First-principles data

compound	symmetry	case	lab value	method	remark	result
MgZn3Se4	I-42m	-	-	HSE06	-	theoretical minimum vertical gap between the valence and conduction bands 2.74 eV; theoretical band gap including spin-orbit coupling 2.60 eV
Sc2Zr3Ge4	P21/c	(100) surface	-	PBEsol	-	specific surface energy 1.5 J/m2
Sr2MoO4	Cmce	-	-	HSE06	-	HSE06 bulk modulus 134 GPa; shear modulus (HSE06) 55 GPa; HSE06 Young's modulus 146 GPa
cubic germanium(II) telluride	-	-	-	r2SCAN+rVV10	-	net spin moment 0.0 μ_B/atom
Ti3Cu4	I4/mmm	-	formation enthalpy = -68 kJ/mol (calorimetry)	PBEsol	-	enthalpy of formation -0.1 eV atom⁻¹
CrMoO4	Cmmm	-	-	r2SCAN	-	crystallographic density Dx 5.65 g cm⁻³; decomposition energy ΔEd (compound minus competing phases) 17 meV/atom; E_coh 5.66 eV atom⁻¹
La5Pb3C(11-22) surface	P6_3/mcm	-	-	r2SCAN	-	specific surface energy 0.7 J/m2
6H-BaFeO3	P6_3/mmc	-	BaFeO3 (perovskite type): density = 6.303 g/cm³ (X-ray cell volume)	r2SCAN	-	crystallographic density Dx 6.42 g cm⁻³; decomposition energy ΔEd (compound minus competing phases) 23 meV/atom; E_coh 5.28 eV atom⁻¹; D(EF) 0.22 per eV per atom
Ca2CoSbO6	P2_1/c	-	-	r2SCAN+U	-	max. atomic moment 3.03 μB; μ_0M_s 0.00 T; min(E_non-FM) − EFM -20.1 meV per magnetic atom
Er5In2Sb2	Cmce	-	-	r2SCAN+rVV10	4f levels left out	theoretical bandgap energy 0.0 eV
Hg4Te3S	P-4m2	(114) surface	-	r2SCAN	-	specific surface energy 0.1 J/m2
PrAgAl2	R-3m	(01-12) surface	-	r2SCAN	on (01−12), nearest to Al and Pr	r2SCAN energy of CH4 fragments coadsorbed on neighboring sites 0.71 eV